Computed values

| Compound | Space group | Case | Method | Result | experiment |
|---|---|---|---|---|---|
| IrTa | Cmcm | - | GGA-PBEsol | bulk modulus B 282 GPa | - |
| In5AlP6 | P3m1 | - | r2SCAN+rVV10 | calculated lowest direct bandgap 1.387 eV | - |
| YTaO4 | Cmc21 | - | GGA-PBEsol | low-frequency dielectric constant 28.7 | - |
| InNi2Sb | P-6m2 | - | r²SCAN | average DOS within approximately ±0.2 eV of the Fermi level 0.521 states/eV per atom; average Fermi velocity 6.541 10⁵ m/s; unscreened plasma energy averaged over polarisation directions 6.354 eV; bare in-plane plasma frequency ω_p,ab 7.209 eV; c-axis Drude plasma frequency 4.146 eV; ρ × λ (directional average) 9.347 10⁻¹⁶ Ω m² | - |
| Ag3Sc2Ba | P4/mmm | keeping the BaY2Ag3 lattice | GGA-PBEsol | ρλ along the c-axis 27.01 10⁻¹⁶ Ω m² | - |
| wurtzite gallium phosphide | P63mc | (11-20) plane strained biaxially by +1.5% | GFN1-xTB (tight binding) | mean atomic volume 23.0 Å³ per atom | unstrained GaP (F-43m): volume 20.24 Å³/atom (diffraction) |
| Ge4CuSSe4 | R3m | - | HSE | calculated energy gap 0.00 eV | - |
| ZrSe | P63/mmc | - | r2SCAN-L | average DOS within approximately ±0.4 eV of the Fermi level 0.413 states/eV per atom; energy relative to the P-6m2 phase 95.70 meV atom⁻¹ | - |